Calculated properties

CaCdF$_{4}$ in P4/mmm was studied in PET-OMAD-S+D3(BJ) (machine-learned potential), where its average volume per atom equals 12.9 A^3/atom.

In the lab, unstrained MgO (Fm-3m) shows a band gap of 7.83 eV. Within GW (G0W0 from PBE), MgO in Fm-3m (+1% biaxial strain in the (001) plane) is found to have a calculated E$_{g}$^dir of 7.032 eV.

Experimentally, unstrained PrOCl (P4/nmm) has a volume of 18.63 Å³/atom (diffraction). Within DFT-LDA, praseodymium oxychloride in P4/nmm ((001)-plane biaxial strain: -1.5%) is found to have an average volume per atom of 16.9 A^3/atom.

CsCuH$_{2}$O$_{2}$ in C2 was studied in PBEsol+D3, where its electron effective mass m* equals 0.67 mₑ.

Within DFT (r2SCAN), Al$_{4}$C$_{4}$Zr in P$\bar{3}$m1 (uniaxially strained by -1% along [1$\bar{1}$00]) is found to have a mean density of states in a window of roughly ±0.4 eV centred on E$_{F}$ of 0.104 states/eV per atom, a strain energy per atom of 1.186 meV/atom and a uniaxial stress (tension positive) of -3.251 GPa.

Within HSEsol, N$_{2}$OTi$_{2}$ in Cmc2$_{1}$ (uniaxially strained by -1.5% along [100]) is found to have a calculated band gap of 3.12 eV.

InBiS in P3m1 was studied in DFT (PBE), where its calculated band gap equals 0.00 eV.

Within GW (G0W0 from PBEsol), ordered Mg$_{0.5}$Hg$_{0.5}$S in R3m ((0001)-plane biaxial strain: -3.6%) is found to have a calculated E$_{g}$^dir of 1.543 eV.

Within AM05, rutile VO2 in P42/mnm (at 6 GPa) is found to have a magnetization M of 0.32 Bohr magnetons per atom.

Within SCAN, Ni3Ag4 in I4/mmm is found to have a mean density of states in a window of roughly ±0.2 eV centred on E$_{F}$ of 0.647 states/eV per atom, a spin polarisation of the electronic states near the Fermi level of -49.64 % and a highest spin magnetic moment among all atomic sites of 0.685 μ_B.

AgLiNbZr in Pmm2 was studied in PBEsol+D3(BJ)-ATM, where its mean density of states in a window of roughly ±0.2 eV centred on E$_{F}$ equals 0.847 states/eV per atom.

Within DFT-LDA, boron nitride in Fmm2 ((010)-plane biaxial strain: +4.5%) is found to have a lowest zone-center optical phonon frequency (negative if imaginary) of 745.0 cm⁻¹.

ordered PbHf$_{0.5}$Ti$_{0.5}$O$_{3}$ in P4mm ((100)-plane biaxial strain: +0.75%) was studied in DFT (PBE), where its density equals 8.716 g/cm^3, its average nearest-neighbour interatomic distance equals 2.058 Å, its minimum first-shell coordination distance d$_{min}$ of O equals 1.756 Å, its d$_{max}$ from O to its first coordination shell equals 2.091 Å and its strain perpendicular to the (100) plane equals -0.443 %.

Within MACE-MPA-0 (machine-learned potential), ordered Hf$_{0.25}$Ti$_{0.25}$Zr$_{0.5}$O$_{2}$ in P$\bar{1}$ ((001)-plane biaxial strain: +3%) is found to have a strain energy per atom of 20.83 meV/atom and a direction-averaged in-plane stress σ$_{ip}$ (positive for tension) of 8.598 GPa.

ordered Ga$_{0.25}$Al$_{0.75}$N in C2/m ((001)-plane biaxial strain: +1%) was studied in SevenNet-0+D3(BJ) (machine-learned potential), where its average volume per atom equals 10.1 A^3/atom.

MgO$_{4}$Sn$_{3}$ in I4mm was studied in DFT (r2SCAN) (remark: doubtful: it includes the strain energy of another functional's geometry), where its formation energy per atom equals -1.70 eV atom⁻¹.